| compound | symmetry | case | functional | remark | calculated smallest valence-to-conduction band gap at the same k-point [eV] | lab value |
|---|---|---|---|---|---|---|
| tetragonal RbMg4Sb3 | P4/mmm, tetragonal | external pressure of 2 GPa | HSE06 hybrid DFT | - | 1.406 | - |
| rutile MgF2 | - | initial structure: rutile | r2SCAN+D4 | - | 8.108 | band gap 12.4 eV (reflectance) |
| monoclinic SnSi7 | Cm, monoclinic | +0.8% isotropic strain within the (001) plane | evGW0@r2SCAN | - | 1.139 | - |
| tetragonal BeCN2 | I-42d, tetragonal | external pressure of 6 GPa | GLLB-SC | - | 6.705 | - |
| SiSn | Cm | - | HSE06 hybrid DFT | doubtful | 0.503 | - |
| beta-GaSe | P63/mmc | +2% biaxial strain in the (10-10) plane | rVV10 | - | 0.373 | unstrained GaSe (P63/mmc): smallest direct gap 1.97 eV (powder, diffuse reflectance) |
| La2CN2O2 | P-3m1 | on the lattice of Y2CN2O2 | MS-B86bl | - | 4.535 | - |
| wurtzite ZnO | P63mc | - | r2SCANh | - | 2.111 | band gap 3.3 eV (hexagonal) |
| monoclinic HfTi4S10 | C2/m, monoclinic | -0.8% isotropic strain within the (001) plane | GW (G0W0@r2SCAN) | doubtful | 1.004 | - |
| tetragonal BaNbNO2 | P4mm, tetragonal | - | HSE06 hybrid DFT | - | 3.023 | - |
| tetragonal Sr2ZnTe2F2 | P-4m2, tetragonal | under biaxial strain of +3.6% in the (100) plane, other dimensions fixed | DFT (PBEsol) | - | 1.328 | - |
| rhombohedral GeSiC2 | R3m, rhombohedral | lattice fixed to that of TiSiC2 | DFT-LDA | - | 2.653 | - |
| tetragonal AgTlS | P4/nmm, tetragonal | - | DFT-LDA | - | 0.533 | - |
| tetragonal Mg3Zn2O5 | I4/mmm, tetragonal | +3.6% shear, axes [001] and [100] | B3LYP | - | 5.201 | - |
| ZnHfF6 | R-3 | - | DD-r2SCANH+SOC | - | 12.80 | - |
| monoclinic SrPbLaTaO6 | Cm, monoclinic | - | DD-PBE0 | - | 5.067 | - |